Calculations on α-molybdenum monoboride(110) surface (slab thickness = 5.5 Å) with PET-MAD-S 1.6 (machine-learned potential) yield a γ$_{surf}$ of 2.84 J/m2.
With PBEsol, we obtain for the (11-20) surface of Sr2N (space group R-3m) (9.6 Å film) a calculated band gap E$_{g}$ of 0.00 eV.
Calculations on BiCdClS$_{2}$ (space group Pnma, no. 62) with LDA yield an average volume per atom of 22.8 A^3/atom. Measurements on BiCdClS2 (Pnma) find a volume of 23.76 Å³/atom (293 K, diffraction).
With PET-OMat-S+D3(BJ) (machine-learned potential), we obtain for Sc3InGa2N6 (space group C2) an isotropic aggregate V$_{S}$ of 4.329 km/s and an elastic Debye temperature θ$_{D}$ of 645.0 K.
With PBE+D3(BJ), we obtain for arsenic incorporated on the tellurium sublattice in ordered In$_{0.5}$Ga$_{0.5}$Te (space group R-3m, no. 166) (dopant: As, 12.5%) a D(E) averaged from about 0.4 eV below to about 0.4 eV above E$_{F}$ of 0.356 states/eV per atom.
With r2SCAN, we obtain for Nb substituting for Ti (next to 2 Ge and 8 Si) in Ti2GeSi3 (space group P2) (6.25% Nb) a D(E) averaged from about 0.4 eV below to about 0.4 eV above E$_{F}$ of 0.307 states/eV per atom.
With PBE, we obtain for the (001) surface of rock-salt MgS (space group Fm-3m) (13.1 Å film) an electron affinity of 2.81 eV.
With r²SCAN+D3(BJ)-ATM, we obtain for NbO$_{8}$Sc$_{2}$Ta (space group Cmmm, no. 65) an average volume per atom of 11.8 A^3/atom.
With r2SCAN, we obtain for the (010) surface of MgSiP2 (space group Pna21) (12.1 Å film) (remark: doubtful: it includes the strain energy of another functional's geometry) a γ$_{surf}$ of 0.78 J/m2.
With LDA, we obtain for SnSiO4 (space group C2221) a hole effective mass m$_{h}$* harmonically averaged over directions of 3.144 m0.
With PBEsol, we obtain for Ga$_{2}$NbSb$_{2}$Sc(010) surface (space group Amm2, no. 38) (slab thickness = 3.9 Å) an average distance from each atom to its closest neighbor of 2.722 Å, a slab thickness between the outermost nuclei of 3.655 Å and a separation of the closest pair of atoms of 2.671 Å.
With PBE, we obtain for a slab cut parallel to the (11-20) plane of ordered Cd$_{0.5}$Hg$_{0.5}$Te (~9 Å thick ({110} of the parent cubic lattice)) a calculated lowest direct band-gap energy E$_{dir}$ of 0.977 eV.
With PBEsol, we obtain for the (110) surface of B2 MgY (space group Pm-3m) (13.4 Å film) (remark: doubtful: it includes the strain energy of another functional's geometry) a γ$_{surf}$ of 1.03 J/m2.
With PBE, we obtain for Al$_{4}$AuCu(100) surface (space group I422, no. 97) (slab thickness = 9.2 Å) (remark: doubtful: it includes the strain energy of another functional's geometry) a γ$_{surf}$ of 1.14 J/m2.
With PBE+SOC, we obtain for trigonal tellurium(0001) surface (space group P3$_{1}$21, no. 152) (slab thickness = 7.9 Å) a WF of 4.55 eV. As measured, Te (A8, P3121) has a work function of 4.76 eV (photoelectric).
With revPBE, we obtain for ordered PbSe$_{0.6}$Te$_{0.4}$(100) surface (space group C2/m, no. 12) (slab thickness = 6.5 Å) an E$_{vac}$ − E$_{VBM}$ of 4.22 eV.
With rSCAN, we obtain for ordered Cd$_{0.5}$Zn$_{0.5}$Se(11-20) surface (space group R3m, no. 160) (slab thickness = 6.3 Å) an electron affinity of 4.01 eV.
With r2SCAN, we obtain for Al2O3 (space group R3m) a unit cell dimension a of 3.002 Å and a cell length c of 17.32 Å.
Calculations on Ge$_{4}$N$_{8}$SiSn (space group Pm, no. 6) with PBEsol yield a ρ of 5.077 g/cm^3, an average distance from each atom to its closest neighbor of 1.829 Å, a unit cell dimension a of 8.154 Å, a lattice parameter b of 3.117 Å, a cell length c of 8.160 Å and a conventional-cell β of 120.0 degrees.
Calculations on the (100) surface of Lu2Al2GeSi (space group Imm2) (7.9 Å film) with PBE yield a calculated band gap E$_{g}$ of 0.00 eV.
Calculations on Hf$_{3}$MoN$_{6}$WZr (space group R3, no. 146) with r2SCAN yield a unit cell dimension a of 5.216 Å and a cell length c of 17.34 Å.
Calculations on Al$_{2}$Si$_{2}$Sr(11-20) surface (space group P-3m1, no. 164) (slab thickness = 12.5 Å) with PBE+D3 (remark: doubtful: it includes the strain energy of another functional's geometry) yield a γ$_{surf}$ of 0.95 J/m2.
With PET-OMat-S (machine-learned potential), we obtain for Ni$_{4}$TbY (space group F-43m, no. 216) an E$_{form}$ of -0.43 eV/atom.
With HSE06@PBE, we obtain for ordered Ag$_{2}$Se$_{0.5}$Te$_{0.5}$(010) surface (space group Pc, no. 7) (slab thickness = 4.3 Å) a calculated lowest direct band-gap energy E$_{dir}$ of 2.155 eV.
With MACE-MPA-0 (machine-learned potential), we obtain for CoFeNi(010) surface (space group Imm2, no. 44) (slab thickness = 8.8 Å) a γ$_{surf}$ of 2.48 J/m2.
Calculations on the neutral antimony vacancy (site 2 of 4) in Al$_{3}$AsGa$_{2}$Sb$_{4}$ (space group Cm, no. 8) (30 atoms per supercell) with PBE (remark: doubtful: the moment doesn't fit the electron count, so bands are partly filled on this k-mesh) yield a total spin moment m$_{s}$ of the cell of 0.557 μB and a largest on-site spin moment of 0.036 μB.
Calculations on ordered NiGe$_{0.5}$Si$_{0.5}$ (space group P2$_{1}$/m, no. 11) with PBEsol yield an E$_{form}$ of -0.48 eV/atom.
Calculations on In substituting for Co in CoCr2O4 (space group I41/amd) (1 in 4) with r2SCAN yield a substitution energy of 0.79 eV.
With r2SCAN, we obtain for a neutral fluorine interstitial defect in Ba$_{2}$HfO$_{6}$Zr (space group P4/mmm, no. 123) (30 atoms per supercell) a total spin moment m$_{s}$ of the cell of 1 μB and a largest on-site spin moment of 0.625 μB.
With PBE+D3(BJ), we obtain for a two-dimensional structure of SSeSn (space group Pm, no. 6) (2 layers thick) an E$_{vac}$ − E$_{VBM}$ of 6.00 eV.
Calculations on cubic boron monoarsenide (space group F-43m, no. 216) with PET-OMAD-S (machine-learned potential) yield a polycrystalline longitudinal elastic wave velocity v$_{l}$ of 7.276 km/s, an isotropic aggregate V$_{S}$ of 4.527 km/s and an elastic Debye temperature θ$_{D}$ of 621.8 K. In experiments on it, the Debye temperature is 668 K (single crystal, calorimetric, low-temperature heat capacity).
With PBEsol, we obtain for Hf$_{2}$O$_{8}$VW (space group C222, no. 21) a total magnetic moment per atom of 0.24 Bohr magnetons per atom.